Calculated properties

## monoclinic AlWMo2 (P2/m), -1.6% isotropic strain within the (100) plane
DFT-r2SCAN results
volume: 15.2 Å³ per atom

## tetragonal Sr2TiSnO6 (P4/mmm)
DFT-PBEsol results
volume: 12.9 Å³ per atom

## SnWO5 (Cc)
SevenNet-l3i5 (machine-learned potential) results
volume: 12.6 Å³ per atom

## trigonal GeZnO2 (P3m1)
SevenNet-l3i5 (machine-learned potential) results
remark: doubtful: it relaxed to a cell whose proportions differ from the given one's by over 8%
volume: 14.9 Å³ per atom

## rock-salt germanium monoselenide
DFT-PBE results
volume: 22.6 Å³ per atom
experiment: GeSe (Pnma): volume = 22.57 Å³/atom (diffraction)

## AgSb2GaSe5 (P3m1)
optB88-vdW results
volume: 25.2 Å³ per atom

## orthorhombic ordered GeS1.5Se0.5 (Imm2)
DFT-PBEsol results
volume: 19.9 Å³ per atom

## orthorhombic HfZr2TiSi4 (Pmm2)
DFT-PBEsol results
volume: 16.8 Å³ per atom

## rhombohedral InGa2AlSb4 (R3m)
DFT-r2SCAN results
volume: 30.6 Å³ per atom

## cubic RuO4 (ruthenium(VIII) oxide) (P-43n), +1.2% isotropic strain within the (111) plane
rev-vdW-DF2 results
volume: 15.5 Å³ per atom

## WMoO6 (Fm-3m), +1% biaxial strain in the (001) plane
PBEsol+U results
volume: 13.9 Å³ per atom

## trigonal ordered HfS0.5Se1.5 (P3m1), +1% isotropic strain within the (0001) plane
r²SCAN+rVV10 results
volume: 24.8 Å³ per atom

## SnS2 (Fd-3m)
PBE+D3(BJ) results
volume: 23.3 Å³ per atom

## zinc-blende cadmium telluride
PET-OMat-S+D3(BJ) (machine-learned potential) results
volume: 34.7 Å³ per atom
experiment: volume = 34.01 Å³/atom (diffraction)

## monoclinic GeSn3Si2N8 (C2), -0.75% isotropic strain within the (001) plane
SevenNet-l3i5 (machine-learned potential) results
volume: 12.7 Å³ per atom

## rhombohedral KNaO8I2 (R-3m)
DFT-PBEsol results
volume: 17.0 Å³ per atom

## hexagonal ScAgO3 (P63cm), at p = 2 GPa
TPSS results
volume: 12.4 Å³ per atom

## trigonal RuNiCu (P3m1)
SevenNet-0 (machine-learned potential) results
volume: 12.3 Å³ per atom

## rhombohedral SrAl2TiO6 (R32), at p = 7.5 GPa
DFT-r2SCAN results
volume: 9.7 Å³ per atom

## monoclinic Al6N5P (Cm)
DFT-r2SCAN results
volume: 11.7 Å³ per atom

## orthorhombic AgAlOSe (Pmm2), at p = 1.5 GPa
PBE+D3(BJ) results
volume: 21.1 Å³ per atom

## GeSb2Se2Te2 (I-4m2), at 2 GPa
DFT (LDA) results
volume: 26.1 Å³ per atom

## Ru2CoNiAl4 (Cmmm)
DFT-r2SCAN results
volume: 12.5 Å³ per atom

## trigonal Pb5Ge2Si5 (P3m1), at p = 2 GPa
DFT (LDA) results
volume: 25.2 Å³ per atom